Calculated properties

DFT (r2SCAN) run on GeSiO₄ (Pmn2₁, No. 31) finished: volume = 8.5 Å^3/atom
rev-vdW-DF2 run on Ge₂SbGaTe₅ (P3m1, No. 156), (0001)-plane biaxial strain: -1.6% finished: electronic density of states near the Fermi level (within about 0.2 eV) = 0.335 states/eV per atom, strain energy Es = 3.348 meV atom⁻¹, avg. in-plane stress (+ = tension) = -1.176 GPa
DFT (r2SCAN) run on CuNi₂P₂O₈ (P2₁/c, No. 14) finished: magnetic moment = 0.23 Bohr magnetons per atom
DFT (LDA) run on B2 LiAg finished: volume = 14.2 Å^3/atom [lab value: volume = 15.90 Å³/atom (diffraction)]
DFT (PBE) run on rock-salt HfC (Fm3̄m, No. 225) finished: electronic density of states near the Fermi level (within about 0.2 eV) = 0.141 states/eV per atom, GH = 183.9 GPa, Young's modulus (Voigt–Reuss–Hill average) = 439.7 GPa, stiffness matrix element C11 = 515.1 GPa, stiffness matrix element C12 = 103.5 GPa, stiffness matrix element C44 = 170.6 GPa [lab value: shear modulus = 193 GPa (polycrystal, 298 K, C/Hf 0.967, adjusted to zero porosity), Young's modulus = 421 GPa (298 K), C11 = 500 GPa (B1 NaCl, 298 K), C12 = 114 GPa (B1 NaCl, 298 K), C44 = 180 GPa (B1 NaCl, 298 K)]
DFT (PBE) run on FeCoB2 (I-4m2) (remark: doubtful: it includes the strain energy of another functional's geometry) finished: E_f = -0.37 eV per atom
DFT (PBEsol) run on Cd₂HgSTe₂ (P3m1, No. 156) finished: incompressibility = 46 GPa
DFT (PBEsol) run on AlSbP₂Br₂ (P2/m, No. 10), P = 1 GPa finished: electronic density of states near the Fermi level (within about 0.2 eV) = 0.233 states/eV per atom
r²SCAN+rVV10 run on MoCu (R3̄m, No. 166) finished: volume = 13.7 Å^3/atom
TPSS run on perovskite-type Mn₄C (remark: doubtful) finished: electronic density of states near the Fermi level (within about 0.2 eV) = 0.725 states/eV per atom, largest local magnetic moment (spin contribution) = 3.507 μB
DFT (PBE) run on W2CoNi (Pmmm) finished: mass density = 15.17 g/cm³, ⟨dNN⟩ = 2.647 Å, unit-cell parameter a = 2.671 Å, b-axis length = 3.727 Å, cell length c = 5.336 Å, mean distance d_avg of the 12 nearest atoms from the Co site = 2.654 Å
PBE+D3 run on Al₄TeSeS₂ (P3m1, No. 156) finished: E_f = -0.68 eV per atom